Simulation summary

[r2SCAN] Li2PtIn (space group F-43m): volume = 15.8 Å³ per atom
[r2SCAN] PbTiO3 (space group R-3c): volume = 12.2 Å³ per atom; vs observed: PbTiO3 (P4mm): volume 12.67 Å³/atom (158 K, diffraction)
[HSE06] Ba3LaSb3 (space group R3c), wavelength: 365: refractive index n at 365 nm from the HSE06 band structure = 2.94, birefringence Δn (λ = 365 nm, HSE06 bands) = 0.178
[isotropic Eliashberg theory in r²SCAN] Li2Pd2H5 (space group P4/mmm), spin-orbit: if heavy: superconducting critical temperature Tc (isotropic Migdal–Eliashberg, r2SCAN, with any spin–orbit coupling correction) = 4.4 K